{"compound": "KLuTe₂", "space_group": "R3̄m", "method": "HSE12s", "computed band gap [eV]": 2.06}
{"compound": "GaAlB₂Sb₄", "space_group": "Amm2", "method": "HSE06", "computed band gap [eV]": 0.53}
{"compound": "La₂Rh₃Ge", "space_group": "R3̄m", "method": "HSEsol", "computed band gap [eV]": 0.00}
{"compound": "Sr3V2O8", "space_group": "R-3m", "experiment": "band gap 3.45 eV (powder, 295 K, UV-visible diffuse reflectance)", "method": "HISS+SOC", "computed band gap [eV]": 6.25}
{"compound": "FrIrF6", "space_group": "R-3", "method": "HSE06", "computed band gap [eV]": 1.93}
{"compound": "CeCoGe₃", "space_group": "I4mm", "system": "[100] axis strained uniaxially by +0.5%", "experiment": "unstrained CeCoGe3 (I4mm): band gap 0 eV (a metal, no gap)", "method": "HSE06", "computed band gap [eV]": 0.00}
{"compound": "Ti3Pt4", "space_group": "I4/mmm", "system": "+1.6% uniaxial strain along [100], other dimensions held", "method": "HSEsol", "computed band gap [eV]": 0.00}
{"compound": "SnPb₃SeTe₃", "space_group": "R3m", "method": "r²SCAN0", "computed band gap [eV]": 1.45}
{"compound": "MoPd₄", "space_group": "R3̄m", "system": "biaxial ε∥ = -0.75%, (0001) plane", "method": "HSE06", "computed band gap [eV]": 0.00}
{"compound": "ZrNiCdAl", "space_group": "P6̄m2", "method": "r²SCAN+rVV10", "computed band gap [eV]": 0.00}
{"compound": "AsSe2", "space_group": "P21", "method": "TASK", "computed band gap [eV]": 1.30}
{"compound": "cubic perovskite CsMgCl₃", "system": "at 1 GPa", "experiment": "CsMgCl3 (P63/mmc) at ambient pressure: band gap 8.5 eV", "method": "HSE06", "computed band gap [eV]": 5.62}
{"compound": "RbTaF₆", "space_group": "Fm3̄m", "system": "[111] axis strained uniaxially by +2%", "method": "GW (G0W0@r²SCAN)", "computed band gap [eV]": 11.42}
{"compound": "ZnV₂Ga₄", "space_group": "I4/mmm", "system": "in the MgV₂Ga₄ lattice", "method": "r²SCAN+rVV10", "computed band gap [eV]": 0.00}
{"compound": "Cd₂Hg₄SeS₅", "space_group": "Cm", "method": "HSEsol", "computed band gap [eV]": 0.79}
{"compound": "PbHg₄S₄Se", "space_group": "R3m", "method": "EV93", "computed band gap [eV]": 0.43}
{"compound": "SnPt₃Ge₂", "space_group": "P6/mmm", "system": "in the SnCo₃Ge₂ lattice", "method": "PBEsol", "computed band gap [eV]": 0.00}
{"compound": "RhGaS", "space_group": "Pmn2₁", "system": "under uniaxial strain of +2% in the [010] direction, other dimensions fixed", "method": "HISS", "computed band gap [eV]": 1.09}
{"compound": "D022 TaPt₃", "system": "in the VPt₃ lattice", "method": "AM05", "computed band gap [eV]": 0.00}
{"compound": "TiSHBr", "space_group": "R3m", "method": "PBEsol+DMFT", "computed band gap [eV]": 1.11}
{"compound": "Zr3ScAu4", "space_group": "I4mm", "method": "HSE06", "computed band gap [eV]": 0.00}
{"compound": "ZrRh2Cu", "space_group": "P4/mmm", "method": "HSE12s", "computed band gap [eV]": 0.00}
{"compound": "AgCd2AlTe4", "space_group": "I-42m", "system": "+3% biaxial strain in the (001) plane, other dimensions held", "method": "HSE06", "computed band gap [eV]": 1.54}
{"compound": "Mg₂W₃O₈", "space_group": "P6₃mc", "method": "PBEsol", "remark": "doubtful: the cells may differ in a second way, such as a distortion that only some of them made, so their differences needn't come from the stated change", "computed band gap [eV]": 1.04}
{"compound": "Cd₂Hg₃Te₅", "space_group": "R3m", "method": "HISS", "computed band gap [eV]": 0.74}
{"compound": "Pb₃Mg₃Se₅Te", "space_group": "P3m1", "system": "in the Cd₃Mg₃Se₅Te lattice", "method": "HSE06", "computed band gap [eV]": 1.25}
{"compound": "Ca₂CdSe₃", "space_group": "Immm", "method": "HSE06", "computed band gap [eV]": 1.15}
{"compound": "BaTiTa₂O₈", "space_group": "C2/m", "method": "HSE06", "computed band gap [eV]": 4.66}
{"compound": "RuAlCl₆", "space_group": "R3̄m", "system": "under uniaxial strain of +2% in the [0001] direction, other dimensions fixed", "method": "HSE06", "remark": "not the ground state", "computed band gap [eV]": 2.26}
{"compound": "Hg₃SeTe₂", "space_group": "I4̄m2", "method": "HSE06", "computed band gap [eV]": 0.00}
{"compound": "HfZrTa₂Si₂", "space_group": "Cm", "method": "HSE03", "computed band gap [eV]": 0.00}
{"compound": "La3Y3In3Mg2Al", "space_group": "Imm2", "method": "HSE06", "computed band gap [eV]": 0.00}